1. CuAsS (space group P-3m1): DFT (LDA) volume per atom 18 A^3/atom; vs experiment: CuAsS (Pnma): volume 19.35 Å³/atom (298 K, diffraction)
2. TiSi₂C₃ (space group Pmm2): DFT-PBEsol (remark: without LO-TO splitting) maximum zone-center phonon frequency (no LO-TO splitting) 820 cm-1
3. sodium indium tin fluoride (NaInSnF₆) (space group P312), biaxial ε∥ = +1%, (0001) plane: DFT-HSE06 (remark: without LO-TO splitting) maximum zone-center phonon frequency (no LO-TO splitting) 554 cm-1
4. Tl2PtF6 (space group Fm-3m), on the lattice of Cs2PtF6: HSE12s calculated minimum direct energy gap 4.958 eV
5. Zn₂Sn₂As₃Sb (space group C2): DFT-r2SCAN (remark: without LO-TO splitting) maximum zone-center phonon frequency (no LO-TO splitting) 231 cm-1
6. Ag2ZnSnS4 (space group I-42m): PET-OMAD-S (machine-learned potential) C44 27.84 GPa, Voigt-Reuss-Hill Poisson ratio ν_VRH 0.360, polycrystalline longitudinal sound velocity 4.271 km/s, transverse elastic wave velocity in the polycrystal 1.996 km/s, ΘD (elastic) 237.9 K
7. In4TeSe2S (space group Cm): optPBE-vdW volume per atom 32 A^3/atom
8. gold calcium bismuth antimonide (Au₄Ca₄Bi₃Sb) (space group P-43m): DFT-r2SCAN volume per atom 27 A^3/atom
9. Ca4ZnO5 (space group I4): DFT-HSE06 volume per atom 13 A^3/atom
10. Cd₅STe₄ (space group I-4), +3.38% shear deformation between [001] and [110]: DFT-HSE06 calculated minimum direct energy gap 1.461 eV, energy relative to the unstrained structure 2.547 meV atom⁻¹, τ 0.730 GPa
11. La₃In₂ intermetallic (space group Immm), biaxial ε∥ = -1.2%, (010) plane: HSEsol+SOC volume per atom 31 A^3/atom
12. EuNiZnAl₂ intermetallic (space group I4mm): DFT-r2SCAN net magnetic moment μ 1.4 Bohr magnetons per atom
13. tetragonal BaO2 (space group I4/mmm), -4.5% biaxial strain in the (110) plane: DFT-PBEsol lowest zone-center optical phonon frequency (negative if imaginary) 97.60 cm-1
14. Mg₂S₃O (space group P2₁): DFT-r2SCAN (remark: without LO-TO splitting) maximum zone-center phonon frequency (no LO-TO splitting) 630 cm-1
15. Ca₆Se₃O₂ (space group C2/m), biaxial ε∥ = +0.5%, (001) plane: DFT-r2SCAN (remark: without LO-TO splitting) maximum zone-center phonon frequency (no LO-TO splitting) 307 cm-1
16. TiRuNiAl intermetallic (space group P4mm): DFT-HSE06 calculated energy band gap 0.0 eV
17. CdZn₃SeTe₃ (space group R3m), P = 2 GPa: PET-OMAD-S (machine-learned potential) volume per atom 27 A^3/atom
18. ZnAlAsSe (space group R3m): DFT-HSE06 volume per atom 23 A^3/atom
19. platinum palladium nickel silicide (PtPdNi₂Si₂) (space group P4mm), uniaxial strain ε = +1.6% along [001]: LAK density of states N(E) averaged over approximately EF ± 0.2 eV 0.180 states/eV per atom, energy relative to the unstrained structure 3.032 meV atom⁻¹, longitudinal stress in uniaxial tension (+) or compression (−) 4.019 GPa
20. Ag₂Tl intermetallic (space group Cm): r2SCAN+D4 heat of formation 0.1 eV per atom
21. Sr₂In₂Si₂PN₅ (space group P1): MACE-MPA-0+D3(BJ) (machine-learned potential) lowest zone-center optical phonon frequency (negative if imaginary) 63.20 cm-1
22. PdCuIn₂ intermetallic (space group P-3m1): DFT-PBEsol density of states N(E) averaged over approximately EF ± 0.4 eV 0.419 states/eV per atom, highest Gamma-point phonon wavenumber of the calculated cell 227.7 cm-1
23. cerium iron germanide (CeFeGe₃) (space group I4mm), uniaxial strain ε = +2% along [001]: rSCAN (remark: doubtful: the average over energy may be far from the value at the Fermi level itself, and can even change the other way) density of states N(E) averaged over approximately EF ± 0.2 eV 0.931 states/eV per atom
24. Mg₃BN₃ (space group P4/mmm), uniaxial strain ε = +1% along [001]: DFT-r2SCAN mean strain normal to the load axis -0.169 %
25. In₄NPSbAs (space group I-4): DFT-r2SCAN highest Gamma-point phonon wavenumber of the calculated cell 479.5 cm-1, In₄NPAs₂–In₄NPSb₂ mixing energy (I-4 endmembers as reference) -2.114 meV atom⁻¹
26. BaSrC₂O₆ (space group Pm): vdW-DF3-opt2 incompressibility 55 GPa
27. rhombohedral perovskite KNbO₃, +3% shear deformation between [11-20] and [1-100]: SevenNet-l3i5 (machine-learned potential) energy relative to the unstrained structure 2.134 meV atom⁻¹, τ 1.671 GPa
28. Co₄PtNi intermetallic (space group P6/mmm), P = 6 GPa: DFT-PBEsol (remark: without LO-TO splitting) maximum zone-center phonon frequency (no LO-TO splitting) 310 cm-1
29. LaZnPO (space group R-3m), uniaxial strain ε = -1.5% along [11-20]: DFT-PBEsol lowest zone-center optical phonon frequency (negative if imaginary) 70.39 cm-1
30. BeZnSeTe (space group Pmm2), +3.6% uniaxial strain along [001]: PET-MAD-S 1.6 (machine-learned potential) volume per atom 23 A^3/atom
31. La3YAs4 (space group Cmmm): vdW-DF2 volume per atom 31 A^3/atom
32. Al5P2Sb3 (space group I-4m2): PET-MAD-S 1.6 (machine-learned potential) heat of formation -0.4 eV per atom